DFT results

Compound, Space group, System, measured, Theory, Remark, Result
beta-BaZrP2O8, -, -, -, LDA, -, energy of formation -3.21 eV/atom
hexagonal BaBr2, P-62m, -, BaBr2 (Pnma): volume 33.90 Å³/atom (diffraction), PBEsol, -, volume 32.5 Å³/atom
ordered Sc0.75Al0.25N, "C2/m, no. 12", -, -, LC-ωPBE, -, calculated smallest direct gap 7.439 eV
TiNbWAl, I4/mmm, -, -, HSE06, -, longitudinal speed of sound in a polycrystal 5.352 km/s; transverse speed of sound in a polycrystal 2.582 km/s; elastic Debye temperature 340.1 K
MgNiO2, "I4_1/amd, no. 141", -, -, HSE06, not the ground state, energy of formation -2.14 eV/atom
Pb6HgS6Se, R3m, -, -, HSE06, -, calculated band gap 1.43 eV
WAs2, "C2/m, no. 12", -, -, CHGNet 0.3.0 (machine-learned potential), without LO-TO splitting, top optical phonon 215 cm-1
Ti3Mn3IrRh2Sn3, "Imm2, no. 44", -, -, HISS+SOC, -, volume 14.6 Å³/atom
Hg4ZnS5, I-4m2, -0.5% uniaxial strain along [100], -, PET-OMAD-S (machine-learned potential), -, lowest optical phonon at the zone centre (negative if imaginary) 14.58 cm⁻¹
ordered Sc0.5In0.5N, "Cmmm, no. 65", -, -, GW (G0W0@HSE06), -, calculated smallest direct gap 2.593 eV
In2SnPb, "I-4m2, no. 119", +1% strain applied along the [010] axis, -, PBEsol, without LO-TO splitting, top optical phonon 104 cm-1
TiTaMnPt, "F-43m, no. 216", -, -, r2SCAN, -, volume 15.0 Å³/atom
Ba3Bi2Se6, "R-3m, no. 166", -, -, r2SCAN+rVV10, -, density 6.050 g/cm³; mean distance to the nearest neighbour 3.107 Å; lattice constant a 4.435 Å; lattice constant c 63.02 Å; mean distance from the Ba site to its 6 nearest neighbours 3.243 Å
Sn4S2SeTe, Cm, -, -, LDA, doubtful: it includes the strain energy of another functional's geometry, energy of formation -0.43 eV/atom
CaCuAgSi2, "I-4m2, no. 119", -, -, r2SCAN, -, calculated band gap 0.00 eV
Pt2Al3, "P-3m1, no. 164", -, -, MACE-MPA-0 (machine-learned potential), -, lowest optical phonon at the zone centre (negative if imaginary) 99.02 cm⁻¹
ZnRuAs, P4/nmm, -, -, PBEsol, -, bulk modulus 143 GPa
H6O2ICl, "R3m, no. 160", -, -, SevenNet-l3i5+D3(BJ) (machine-learned potential), -, bulk modulus 13 GPa
AsP, P-3m1, -, -, r2SCAN+D4, -, density of states within about 0.4 eV of the Fermi level 0.091 states/eV per atom
Sc2HfN2, Immm, -, -, MACE-MPA-0 (machine-learned potential), -, volume 13.9 Å³/atom
TaNbCN, "P-6m2, no. 187", -, -, HSE06, doubtful: it includes the strain energy of another functional's geometry, energy of formation -0.78 eV/atom
In5GaP6, "P3m1, no. 156", -, -, PBEsol, -, bulk modulus 68 GPa
ordered Ga0.4Al0.6Bi, "I-4m2, no. 119", -, -, PBEsol, -, bulk modulus 43 GPa
full-Heusler CrCo2Al, -, (001) in-plane biaxial strain of +1%, -, PBEsol, -, volume 11.3 Å³/atom
YZrP2, "C2/m, no. 12", -, -, r2SCAN+SOC, -, calculated band gap 0.00 eV
V3MoS5Se3, "P3m1, no. 156", -, -, rVV10, -, calculated band gap 0.00 eV
Hf4NiSi, I422, -, -, PBEsol, -, volume 17.8 Å³/atom
CdNSe3, "R-3, no. 148", -, -, rVV10, -, bulk modulus 41 GPa
Zn2GeTe4, "I-4, no. 82", -, -, SevenNet-l3i5 (machine-learned potential), -, energy of formation -0.30 eV/atom
ordered Hg0.75Zn0.25Te, "Amm2, no. 38", external pressure of 1 GPa, -, HSE06, -, calculated smallest direct gap 0.431 eV
Ca3AuN, Pm-3m, "+2.4% uniaxial strain along [001], other dimensions held", -, r2SCAN, -, "density of states within about 0.2 eV of the Fermi level 0.510 states/eV per atom; energy relative to the unstrained cell 4.479 meV/atom; uniaxial stress, positive in tension 2.545 GPa"
ZrAgAu4, F-43m, -, -, MACE-MPA-0 (machine-learned potential), -, longitudinal speed of sound in a polycrystal 3.531 km/s; transverse speed of sound in a polycrystal 1.553 km/s; elastic Debye temperature 195.2 K